First-principles data

MS2 gives cubic SrF2 (Fm-3m) (at 6 GPa) a volume of 15.2 Å³ per atom. Measurements on SrF2 (Fm-3m) at ambient pressure find a volume of 16.26 Å³/atom (diffraction). PBEsol on HSE06 bands+SOC gives cubic BN (F4̄3m) (-0.5% (001) biaxial strain) an electron mobility at 300 K (mean over directions) of 1215 cm²/(V s), an electron mobility at 300 K (in the strained plane, on average) of 1058 cm²/(V s), an electron mobility at 300 K (normal to the strained plane) of 1531 cm²/(V s), a hole mobility at 300 K (mean over directions) of 402.0 cm²/(V s) and a hole mobility at 300 K (in the strained plane, on average) of 390.4 cm²/(V s). In the lab, BN (cubic, F-43m) shows a hole mobility of 500 cm²/(V s) (5e+18 carriers per cm³, Hall mobility, p-type). In the lab, unstrained BN (cubic, F-43m) shows an electron mobility of 200 cm²/(V s) (300 K). PBEsol predicts that orthorhombic TiPt₂ (Cmmm) (in the TiAl₂ lattice) has a net moment of 0.14 μB per atom. PBEsol predicts that hexagonal VNb₂C (P6₃/mmc) (remark: not the ground state) has a density of 7.427 g/cm³, a mean distance to the nearest neighbour of 2.331 Å, a lattice constant a of 3.065 Å, a lattice constant c of 13.68 Å and a mean distance from the V site to its 12 nearest neighbours of 2.922 Å.